r2SCAN run on Zr3Ag [#223] finished: ΔH_f = -0.02 eV per atom
LDA run on MgSnN2 [#122] (remark: doubtful: it includes the strain energy of another functional's geometry) finished: ΔH_f = -0.77 eV per atom
r2SCAN run on Th3P4-type Hf3N4, uniaxial [110] strain of +1.5% (remark: without LO-TO splitting) finished: highest phonon wavenumber at q = 0 (without LO–TO splitting) = 701 1/cm
MACE-MPA-0 (machine-learned potential) run on CsAcTeSe [#160], uniaxial [11-20] strain of -1% finished: cell volume per atom = 43.4 A^3/atom
PET-OMat-S (machine-learned potential) run on Pd2AgSn2 [#164] finished: ΔH_f = -0.38 eV per atom
PET-OMAD-S (machine-learned potential) run on HfTiO4 [#141] finished: Hill-averaged shear modulus G_H = 48.93 GPa, E_Hill = 135.8 GPa, elastic tensor component C11 = 334.8 GPa, elastic tensor component C12 = 119.3 GPa, elastic tensor component C13 = 134.4 GPa, elastic tensor component C33 = 366.3 GPa
PBEsol run on SrCuGaN [#129] finished: bulk modulus B_0 = 85 GPa
r2SCAN run on B2 RuAl finished: N(E) within ~0.4 eV of E_F = 0.742 states/eV per atom, Hill-averaged shear modulus G_H = 118.5 GPa, E_Hill = 301.9 GPa, elastic tensor component C11 = 352.7 GPa, elastic tensor component C12 = 158.5 GPa, elastic tensor component C44 = 135.3 GPa; vs experiment: shear modulus = 106 GPa (polycrystal, experimental column of Table 8), Young's modulus = 267 GPa